AlInLaO₆Sc (#82) by PBEsol -> formation energy -2.9 eV per atom
LaLuAl2O6 (I-42m), +3.6% uniaxial strain along [001] by PBE -> lattice constant a 5.232 Å, lattice constant c 7.835 Å, density 7.183 g/cm³, mean distance to the nearest neighbour 2.019 Å, shortest distance from Al to its first shell of neighbours 1.904 Å, longest distance from Al to its first shell of neighbours 1.959 Å
BaCaNb₂O₆ (#123), (110) plane strained biaxially by +0.75% by PBEsol -> volume 13 Å³ per atom
bismuth tellurium iodide, 2D form, strained +1% along both in-plane axes by r2SCAN (remark: doubtful) -> electron affinity 4.5 eV
AgGaSeTe (#156), uniaxial strain ∥ [0001]: -0.8% by PET-OMat-S (machine-learned potential) -> volume 23 Å³ per atom
O₃ScY (#167), 10 GPa by PBE -> mean electron effective mass 0.71 electron masses
ZnGeN2 (P-6m2) by r2SCAN+D3(BJ) -> density 5.482 g/cm³, mean distance to the nearest neighbour 1.861 Å, lattice constant a 3.223 Å, lattice constant c 5.592 Å, mean distance from the Ge site to its 3 nearest neighbours 1.861 Å
Cd2SSe (P3m1), P3m1 order with 38% unlike pairs by PBEsol -> density 5.263 g/cm³, mean distance to the nearest neighbour 2.560 Å, lattice constant a 4.216 Å, lattice constant c 27.53 Å
AlPt₃SnZn₃ (#38), 6 GPa by PBE -> longest distance from Pt to its first shell of neighbours 3.019 Å, change in volume -4.072 %
MoNbS₈Ti₂ (#12) by CHGNet 0.3.0 (machine-learned potential) -> volume 19 Å³ per atom
rock-salt TiN (Fm-3m), -3.6% uniaxial strain along [111] by MEAM (force field) -> lowest optical phonon at the zone centre (negative if imaginary) 470.2 cm⁻¹
C₄Ta₃W (#10) by LDA -> volume 11 Å³ per atom
Ge2Bi2Te5 (Cm) by optB88-vdW -> calculated band gap 0.2 eV
Nb₂O₁₀TaV (#6), uniaxial strain ∥ [010]: +1% by HSEsol -> calculated smallest direct gap 3.163 eV
Li₃SnZn (#160), uniaxial strain ∥ [0001]: +1.2% by PET-MAD-S 1.6 (machine-learned potential) -> volume 17 Å³ per atom
Cl₃F₃Y₂ (#187) by HSE06 -> calculated band gap 5.7 eV
zirconium(IV) selenide, 2D form by GFN1-xTB (tight binding) -> mean in-plane Young's modulus of the sheet 44.80 N/m
ordered In₀.₈Ga₀.₂Sb (#160), 1.5 GPa by LDA -> volume 32 Å³ per atom
Co₆Pd (#12), (100) plane strained biaxially by -1% by PBEsol -> lattice constant a 7.984 Å, lattice constant b 3.501 Å, lattice constant c 5.536 Å, density 9.959 g/cm³, mean distance to the nearest neighbour 2.412 Å, shortest distance from Pd to its first shell of neighbours 2.518 Å
CsF₁₃P₄ (#82) by HSE06@PBE -> calculated band gap 6.2 eV
silicon(IV) oxide (#227), (111) plane strained biaxially by +0.5% by non-SCC DFTB (tight binding) (remark: without LO-TO splitting) -> highest zone-center phonon frequency 1267 cm⁻¹ [experiment: unstrained SiO2 (P42/mnm): highest zone-centre phonon 966.2 cm⁻¹ (Raman)]
BiSbTe₃, 2D form by HSE06 -> calculated band gap 1.2 eV
HfPtSe₄ (#10), (100) plane strained biaxially by -3% by PBE+D3(BJ) -> longest distance from Hf to its first shell of neighbours 2.650 Å, strain normal to the (100) plane 2.765 %
ordered Mg₀.₅Zn₀.₅Se (#160) by PET-MAD-S 1.6 (machine-learned potential) -> lowest optical phonon at the zone centre (negative if imaginary) 56.17 cm⁻¹
SnGa2Te4, sheet by PET-OMat-S (machine-learned potential) -> lowest optical phonon at the zone centre (negative if imaginary) -32.91 cm⁻¹
BrClLi₆O₂ (#123) by LDA -> bulk modulus 61 GPa
strontium hydride chloride (#194) by PET-OMAD-S (machine-learned potential) -> lowest optical phonon at the zone centre (negative if imaginary) 84.52 cm⁻¹
Ba₂NbO₆Ti (#123), (110) plane strained biaxially by +2% by PET-OMAD-S (machine-learned potential) -> energy relative to the unstrained cell 10.71 meV/atom, mean in-plane stress, positive in tension 6.358 GPa
LiCuCl2 (P4/mmm) by PBE (remark: without LO-TO splitting) -> highest zone-center phonon frequency 208 cm⁻¹
Cu3PO4F3 (R3) by PBE -> density of states within about 0.4 eV of the Fermi level 0.508 states/eV per atom
TiMo6Al (Pm-3) by PET-OMat-S (machine-learned potential) -> volume 16 Å³ per atom
Hf3Zr2N5 (I4/mmm), +2.25% shear strain between [100] and [001] by MACE-MPA-0 (machine-learned potential) -> energy relative to the unstrained cell 1.942 meV/atom, shear stress 2.331 GPa